[DFT-HSE06] SnVS3Se (Ima2), -1% biaxial strain in the (001) plane: theoretical bandgap = 0.00 eV
[DFT-HSE06] Hg2Mg2S3Te (R3m): theoretical bandgap = 0.64 eV
[LAK] W (Pm-3n), +2% uniaxial strain along [111]: theoretical bandgap = 0.00 eV; vs measured: unstrained W (β, Pm-3n): band gap 0 eV (a metal, no gap)
[DFT-HSE06] SnPbCdMgTe4 (P2/m): theoretical bandgap = 0.00 eV
[DFT (LDA)] PbCu3O4 (Pc): theoretical bandgap = 0.00 eV
[rVV10] C8H7BrO2Ru (P-1), at 6 GPa (remark: doubtful: the cell isn't fully relaxed): theoretical bandgap = 2.23 eV
[DFT (LDA)] InAg2F5 (Cmcm): theoretical bandgap = 0.85 eV
[r2SCAN+D3(BJ)] NbS2 (P-6m2), +1.5% shear strain between [11-20] and [1-100]: theoretical bandgap = 0.00 eV; vs measured: unstrained NbS2 (phase not stated): band gap 0 eV (a metal, no gap)
[DFT-HSE06] ZnCd4Se5 (I-4): theoretical bandgap = 1.62 eV
[DFT-HSE06] KC2N2I (C2/m), -1% uniaxial strain along [010]: theoretical bandgap = 5.82 eV
[GW (G0W0@r2SCAN)] PbBi2SnO6 (R3), on the lattice of FeBi2PbO6: theoretical bandgap = 2.33 eV
[rVV10] In4P2AsSb (Pmm2): theoretical bandgap = 0.00 eV
[DFT-HSE06] B7N4P3 (I-4m2), +3% uniaxial strain along [100]: theoretical bandgap = 1.39 eV
[DFT-PBEsol] In4Fe4Co4Zr3Hf (P-43m): theoretical bandgap = 0.00 eV
[DFT-PBEsol] Fe17La2 (R-3m), -2% biaxial strain in the (0001) plane: theoretical bandgap = 0.00 eV
[TASK] Zn2CdMgO4 (I-4m2): theoretical bandgap = 1.75 eV
[Hartree-Fock] HgCN2 (P21/c), at 8 GPa: theoretical bandgap = 9.49 eV
[DFT-PBEsol] Ti2Hf2C3 (C2/m): theoretical bandgap = 0.00 eV
[DFT (LDA)] Ti7C2N5 (C2/m): theoretical bandgap = 0.00 eV
[TASK] Mg4HgS2Te3 (Cm): theoretical bandgap = 2.45 eV
[CAM-B3LYP] IF5 (Cmc2_1), at 2 GPa: theoretical bandgap = 9.38 eV
[DFT-HSE06] Na3CsS2 (P-4m2): theoretical bandgap = 2.57 eV
[MN12-SX] 6H-ZnS (P63mc), +1.5% uniaxial strain along [11-20]: theoretical bandgap = 3.08 eV; vs measured: unstrained ZnS (6H, P63mc): band gap 3.84 eV
[GW (G0W0@r2SCAN)] 4H-SiC (P6_3mc), +1.5% shear strain between [1-100] and [11-20]: theoretical bandgap = 3.19 eV; vs measured: unstrained SiC (4H polytype, P63mc): band gap 3.26 eV
[r2SCAN+rVV10] Pd2Si (P-62m), -1% biaxial strain in the (10-10) plane: theoretical bandgap = 0.00 eV; vs measured: unstrained Pd2Si (P-62m): band gap 0 eV (a metal, no gap)
[N12] GaCo2BaAs (Cmme), no spin: theoretical bandgap = 0.00 eV
[TASK] MoSrS4 (I4_1/amd): theoretical bandgap = 1.71 eV
[optB86b-vdW] Pt2YGe2 (P4/nmm): theoretical bandgap = 0.00 eV
[SOGGA] Rb2SiSb2 (Ibam): theoretical bandgap = 0.55 eV
[HSE06+D3] O (P42/mnm), at 4 GPa: theoretical bandgap = 3.01 eV
[DFT-HSE06] NbTaSc2O8 (Pnc2), +2.4% biaxial strain in the (001) plane, other dimensions held: theoretical bandgap = 4.36 eV
[revPBE0] IrCs4S4 (C2/m), +1.5% uniaxial strain along [100] (remark: not the ground state): theoretical bandgap = 1.66 eV